crystal & space group & system & method & remark & volume [Å³/atom] & expt. \\
\hline
α-TiPt & - & ε_biax = +1% in the (001) plane & SCAN+rVV10 & - & 15.1 & unstrained TiPt (Pm-3m): volume 16.26 Å³/atom (diffraction) \\
Pd3CuAg2O6 & P2/m & - & HISS & - & 12.8 & - \\
Lu2Y2GaN5 & No. 166 & - & OFR2 & - & 12.9 & - \\
CrNi4 & I4/m & - & r2SCAN meta-GGA & doubtful: a missing or small moment may come from starting with too little spin, or none & 10.5 & - \\
NaBO2 & No. 36 & - & HSE06 hybrid DFT & - & 13.2 & NaBO2 (R-3c): volume 11.08 Å³/atom (diffraction) \\
Sc3InN4 & Cmmm & +3% biaxial strain in the (001) plane & r2SCAN meta-GGA & - & 12.3 & - \\
In3AlN3Sb & No. 8 & - & PET-OMat-S (machine-learned potential) & - & 18.2 & - \\
B3 BeSe & - & ε_biax = +1.2% in the (111) plane & r2SCAN meta-GGA & - & 17.6 & - \\
AuCu4In & P3m1 & - & OFR2 & - & 14.4 & - \\
CsLuTeSe & No. 160 & - & GGA-PBEsol & - & 33.2 & - \\
SrRuFeB2 & No. 119 & - & SevenNet-l3i5 (machine-learned potential) & - & 15.3 & - \\
MgPtPdAu & No. 47 & - & GGA-PBEsol & - & 15.5 & - \\
zinc blende BeO & - & ε_biax = +1% in the (110) plane & MS2 & - & 6.9 & unstrained BeO (P63mc): volume 6.90 Å³/atom (diffraction) \\
ordered HgBr0.5I0.5 & No. 101 & - & rVV10 & - & 33.8 & - \\
K2AgIrCl6 & No. 164 & +1% [1-100] uniaxial strain & DFT-LDA & - & 25.0 & - \\
Pt7Ni2 & No. 162 & at a pressure of 2.5 GPa & BEEF-vdW & - & 14.9 & - \\